DFT results

When PH4Br (space group P4/nmm) is calculated with GW (G0W0@r2SCAN), the calculated maximum gap around the Fermi energy is 6.279 eV and the calculated ε(lowest unoccupied) − ε(highest occupied) is 6.279 eV.

We ran GW (G0W0@r2SCAN) on a neutral He interstitial in MgZnS2 (space group P-4m2) (under +1.5% of biaxial strain in the (001) plane, 32-atom cell) and found that its calculated maximum gap around the Fermi energy is 4.174 eV and its calculated ε(lowest unoccupied) − ε(highest occupied) is 4.174 eV.

We ran HSE06 hybrid DFT on triclinic Ru7SSi8 (space group P1) (far configuration) and found that its calculated maximum gap around the Fermi energy is 0.214 eV and its calculated ε(lowest unoccupied) − ε(highest occupied) is 0.000 eV.

When a silver dopant on a calcium site (AgCa) in a sheet of CaMgSbI (1-in-8 replacement) is calculated with sX-LDA, the calculated maximum gap around the Fermi energy is 1.398 eV and the calculated ε(lowest unoccupied) − ε(highest occupied) is 0.000 eV.

When neutral antisite copper on the lithium sublattice (CuLi) in monoclinic Li2Cu2TeO6 (space group C2/m) (33-atom supercell) is calculated with RS-DDH (remark: doubtful), the calculated maximum gap around the Fermi energy is 1.137 eV.

When a rhodium dopant on a germanium site (RhGe) in chalcopyrite zinc germanium phosphide (1-in-10 replacement) is calculated with DD-RSH-CAM, the calculated maximum gap around the Fermi energy is 0.314 eV, the total spin magnetic moment of the cell is 1 μ_B and the highest spin moment of any atom is 0.339 μ_B. In experiments on undoped ZnGeP2 (I-42d), the band gap is 2.0 eV (single crystal, absorption edge and electroreflectance).

When a scandium dopant on a lanthanum site (ScLa) in rhombohedral LaIrH6 (space group R-3m) (1-in-4 replacement) is calculated with DFT (PBEsol), the calculated maximum gap around the Fermi energy is 2.024 eV and the calculated ε(lowest unoccupied) − ε(highest occupied) is 2.024 eV.

When a tin dopant on an antimony site (SnSb) in rhombohedral RbLi2SbBr6 (space group R-3) (1-in-4 replacement) is calculated with HSE06 hybrid DFT, the calculated maximum gap around the Fermi energy is 2.032 eV, the calculated ε(lowest unoccupied) − ε(highest occupied) is 0.812 eV, the total spin magnetic moment of the cell is 1 μ_B and the highest spin moment of any atom is 0.278 μ_B.